Simulation summary

crystal, symmetry, case, method, remark, result, experimental value
Sn6Nb6Y, "P6/mmm, #191", -, PBEsol, -, density of states within about 0.4 eV of the Fermi level 0.427 states/eV per atom, -
AlGa5PAs5, "P3m1, #156", "tellurium replacing arsenic (Te_As) (site 4 of 5), x_Te = 20%", HSE06, doubtful, net spin moment of the cell 0.487 μB; largest spin moment on one atom 0.095 μB, -
WAl4, P1, "neutral W-on-Al antisite (site 6 of 7), 30-atom cell", r2SCAN, -, mean outward shift of the defect site's first shell of neighbours -0.020 Å; largest shift of a host atom 0.182 Å, -
tetradymite-type Sb2SeTe2, -, "neutral vacant antimony site (Va_Sb), (0001)-oriented, in-plane biaxial strain of +2%, supercell size 35 atoms", PBE+D3(BJ), -, mean outward shift of the defect site's first shell of neighbours 0.030 Å; largest shift of a host atom 0.105 Å, -
8H-zinc(II) sulfide, "P63mc, #186", "antimony replacing sulfur (Sb_S) (site 4 of 4), 1-in-24 replacement", PBE, "doubtful: the moment doesn't fit the electron count, so bands are partly filled on this k-mesh", net spin moment of the cell 0.749 μB; largest spin moment on one atom 0.338 μB, -
ordered Sn0.5Ge0.5S1.5Se0.5, "P1, #1", "bromine replacing sulfur (Br_S) (site 1 of 3), 1-in-18 replacement", r²SCAN+D3(BJ), doubtful: it includes the strain energy of another functional's geometry, substitution energy 0.58 eV, -
Cd3Be2S4Te, "I-4m2, #119", "(100) facet, film thickness 7.7 Å", PBE+D3(BJ), doubtful: it includes the strain energy of another functional's geometry, surface energy 0.45 J/m², -
GeSi5, "I-4m2, #119", "(100) facet, 7.8-Å-thick slab passivated with hydrogen", PBE, -, computed smallest direct gap 1.211 eV, -
AlIn2ScO6, "R3, #146", -, SevenNet-l3i5 (machine-learned potential), -, shear modulus (Hill average) 76.78 GPa; Young's modulus (Hill average) 199.4 GPa; elastic constant C11 297.8 GPa; elastic constant C12 138.6 GPa; elastic constant C13 101.2 GPa; elastic constant C33 231.2 GPa, -
chalcopyrite ZnGeP2, I-42d, "Sn substituting for P, 1 in 16", PET-MAD-S 1.6+D3(BJ) (machine-learned potential), -, substitution energy 1.80 eV, -
MnK6O4, "P63mc, #186", "indium replacing manganese (In_Mn), 1-in-4 replacement", HSEsol, "doubtful: the moment doesn't fit the electron count, so bands are partly filled on this k-mesh", computed widest gap near the Fermi level 0.690 eV; computed gap between filled and empty levels 0.000 eV; net spin moment of the cell 14.5 μB; largest spin moment on one atom 3.894 μB, -
PdCoSi2, "P21/m, #11", "(010) facet, film thickness 9.9 Å", PBE, -, mean distance to the nearest neighbour 2.277 Å; distance between the film's outermost nuclei 8.146 Å; shortest distance between two atoms 2.184 Å, -
In2AlSc3N6, "Cm, #8", -, vdW-DF-cx, doubtful, hole mass (harmonic mean over directions) 0.652 m_e, -
InScO3, "R-3, #148", "(0001) facet, film thickness 4.8 Å", HSEsol, -, computed band gap 3.55 eV, -
zinc-blende indium(III) phosphide, -, "(110) facet, film thickness 4.2 Å", PBE, -, ionization potential 5.40 eV, "ionisation energy = 5.69 eV ((110) face, photoelectric threshold)"
rutile stannic oxide, "P42/mnm, #136", "neutral vacant oxygen site (Va_O), supercell of 24 atoms, under tin-rich conditions", LDA, doubtful: it includes the strain energy of another functional's geometry, formation energy 1.52 eV, -
Al2RuNi, "P4/mmm, #123", -, PET-OMat-S (machine-learned potential), -, volume 12.8 Å³ per atom, -
ZrLiSiP, "P4/nmm, #129", "(100) facet, film thickness 3.5 Å", LDA, -, ionization potential 3.97 eV, -
Ge4H, -, "ultrathin sheet, Br-terminated in place of the outermost H", revPBE+D3(BJ), -, work function 5.39 eV, -
claudetite (diarsenic trioxide), "P21/c, #14", -, MACE-MPA-0+D3(BJ) (machine-learned potential), -, volume 16.5 Å³ per atom, "volume = 16.34 Å³/atom (298 K, diffraction)"
ordered In0.6Ga0.4P0.6As0.4, "Imm2, #44", "(010) facet, film thickness 4.0 Å", PBE0, -, electron affinity 3.02 eV, -
NiCoSi2, "P21, #4", "(001) facet, film thickness 4.4 Å", vdW-DF2, doubtful: it includes the strain energy of another functional's geometry, surface energy 0.80 J/m², -
BeCdSSe, R3m, "(11-20) surface, 5.8 Å film", PBE, -, ionization potential 6.00 eV, -
Pt2Si, P-62m, "(10-10) surface, 16.9 Å film", LDA, doubtful: it includes the strain energy of another functional's geometry, surface energy 2.10 J/m², -